Compound & Symmetry & Case & experiment & Functional & Remark & Result \\
\hline
ZnP$_2$ & Pna2$_1$, orthorhombic & - & ZnP2 (P41212): volume = 19.99 Å³/atom (diffraction) & r2SCAN & - & volume per atom 20 Å³ per atom \\
V$_2$PdF$_{12}$ & P2$_1$, monoclinic & - & - & r²SCAN+U+rVV10 & - & energy cost of exfoliation per unit area (ΔE$_{exf}$) 13.6 meV/Å^2 \\
Ni2CuAl & P4/mmm & - & - & r2SCAN & - & theoretical electronic band gap 0.0 eV \\
SnIr$_{18}$Ni$_8$ & Immm, orthorhombic & (001)-oriented surface, NM calculation & - & r2SCAN & - & surface formation energy 2.4 J m⁻² \\
K1 Mo1 Te2 & P$\bar{1}$, triclinic & - & - & r²SCAN+rVV10 & - & E$_{form}$ -0.5 eV per atom \\
Ti$_3$La$_2$O$_9$ & C2/m, monoclinic & - & - & r²SCAN+rVV10 & - & magnetic moment per atom 0.0 μB per atom \\
B$_3$As$_2$P & Cmc2$_1$, orthorhombic & - & - & r2SCAN & - & density ρ 4.55 g/cc; energy relative to the most stable decomposition products 35 meV per atom; cohesive energy E$_c$ 4.81 eV per atom \\
Li5AlTe4 & Pmmn & - & - & r²SCAN, over all directions & - & CBM effective mass 0.65 m0 \\
Pt$_2$CuO$_6$ & Pnnm, orthorhombic & - & - & r2SCAN & - & compression modulus 206 GPa \\
D023-ZrGa3 & I4/mmm & - & - & revTPSS & - & E$_{form}$ -0.6 eV per atom \\
PdO2 & Pnma & - & - & r2SCAN & - & magnetic moment per atom 0.0 μB per atom \\
InRb$_3$Sb$_2$ & Ibam, orthorhombic & - & - & r²SCAN+rVV10 & - & shear modulus μ 7 GPa; E 18 GPa \\
PtPd$_2$B & C2/c, monoclinic & - & - & r2SCAN & - & density ρ 13.03 g/cc; energy relative to the most stable decomposition products -30 meV per atom; cohesive energy E$_c$ 5.31 eV per atom; total density of states (TDOS) at E$_F$ 0.26 per eV per atom \\
Cu$_4$Ba$_3$ & R$\bar{3}$m, rhombohedral & - & - & rev-vdW-DF2 & - & E$_{form}$ -0.1 eV per atom \\
AlMgLiP$_2$ & P2$_1$/c, monoclinic & - & - & r2SCAN & - & E$_{form}$ -0.8 eV per atom \\
TcHg$_{10}$PbTe$_4$S$_8$ & P1, triclinic & - & - & r²SCAN+rVV10 & - & site magnetic moment (max.) 2.95 Bohr magnetons; μ_0M_s 0.00 T; FM stabilisation energy against the most favourable competing order -41 meV per magnetic atom \\
Al$_2$AgLiSe$_4$ & I$\bar{4}$, tetragonal & - & - & r²SCAN+rVV10 & - & E$_{form}$ -1.0 eV per atom \\
SnCa$_2$S$_4$ & Cmmm, orthorhombic & - & - & r²SCAN+rVV10 & - & volume per atom 25 Å³ per atom \\
Ta2MnAl3 & P63/mmc & (10-10) surface & - & r2SCAN & - & surface formation energy 2.0 J m⁻² \\
β-VAg$_3$O$_4$ & - & - & - & PET-MAD corrected by r²SCAN, by classical dynamics & an upper limit & log Ag tracer diffusivity (or upper bound) in the defect-free crystal at 600 K -8.13 log₁₀ of cm²/s; log σ$_{ion}$ (or upper bound) for Ag in the ideal lattice from DFT-corrected MLIP MD at T = 600 K -3.25 S/cm \\
Sn$_2$Ca$_5$As$_6$ & Pbam, orthorhombic & - & - & r²SCAN+rVV10 & - & magnetic moment per atom 0.0 μB per atom \\
beta-ZrSb$_2$ & - & - & ZrSb2 (Pnnm): volume = 24.13 Å³/atom (diffraction) & r2SCAN & - & volume per atom 24 Å³ per atom \\
AuBe$_8$Ag$_{15}$Ge$_8$O$_{32}$ & I$\bar{4}$, tetragonal & - & - & HSE06 & - & theoretical electronic band gap E$_g$ with SOC included 1.49 eV; density ρ 6.51 g/cc; energy relative to the most stable decomposition products 46 meV per atom \\
AlAgMg & Cmcm, orthorhombic & (110)-oriented surface & - & RPBE & - & RPBE ΔE$_{ads}$(*Cl) -1.53 eV; OH adsorption energy (RPBE) -1.31 eV; relative adsorption energy E$_{ad}$(Cl) − E$_{ad}$(OH) at the RPBE level -0.22 eV \\